DFT results

Within DFT-PBEsol, InLaAg2 in Fm-3m is found to have an E_form of -0.38 eV/atom.
As measured, unstrained ZnS (F-43m) has a static permittivity of 8.9 (300 K, oscillator fit to infrared reflectivity). 8H-zinc sulphide (ε_biax = +1.6% in the (11-20) plane) was studied in DFT-PBEsol, where its static dielectric constant κ equals 9.2.